Simulation summary

* HgSbTeI [Cm], (010) slab, d_slab = 6.4 Å: revTPSS E_vac − E_CBM 4.00 eV
* BaCa2Br6 [P-31m], (11-20) slab, d_slab = 7.4 Å: r2SCAN+D3(BJ)+SOC E_vac − E_CBM 2.03 eV
* LaTaN2O [Pbcm], (010) slab, d_slab = 5.6 Å: vdW-DF E_vac − E_CBM 2.04 eV
* In3GaN2As2 [Cm], (010) slab, d_slab = 5.7 Å: HISS E_vac − E_CBM 4.18 eV
* PbAt2 [P6_3mc], two-dimensional crystal, thickness 1 layer: SCAN E_vac − E_CBM 3.85 eV
* Sn2Ge2S3Se5, sheet: TASK (remark: doubtful) E_vac − E_CBM 5.36 eV
* VPt3S3Se5 [Cm], two-dimensional crystal, N = 2 layers: GAM (remark: doubtful) E_vac − E_CBM 5.05 eV
* Mg2Cd2S3Te [R3m], (11-20) slab, d_slab = 4.2 Å: r2SCAN+rVV10 E_vac − E_CBM 3.36 eV
* AgInSeTe [R3m], (11-20) slab, d_slab = 4.4 Å: r2SCAN meta-GGA E_vac − E_CBM 3.83 eV
* SnSe [I4/m], (110) slab, d_slab = 12.1 Å: r2SCAN meta-GGA E_vac − E_CBM 3.92 eV [observed: SnSe (orthorhombic (GeS-type, Pnma)): electron affinity = 4.03 eV ((100) face, photoemission plus optical absorption)]
* CaSb2F12 [C2], two-dimensional crystal, N = 2 layers: DFT-LDA E_vac − E_CBM 6.43 eV
* InGaAlAs3 [P3m1], (11-20) slab, d_slab = 4.1 Å: PBEsol+D3(BJ) E_vac − E_CBM 3.51 eV
* SrBiBS4 [C2/m], (001) slab, d_slab = 14.6 Å: WC E_vac − E_CBM 3.95 eV
* BaCdBiF, film with its surfaces parallel to the (100) planes, thickness ≈ 9 Å, indices referred to the ordered cell, Sb substituted for the outermost Bi: DFT (PBEsol) E_vac − E_CBM 2.34 eV
* MgZnS2 [Pmc2_1], (010) slab, d_slab = 6.8 Å: HSE06 hybrid DFT E_vac − E_CBM 2.86 eV
* YInO3 [Pnma], (001) slab, d_slab = 10.9 Å: HISS E_vac − E_CBM 2.87 eV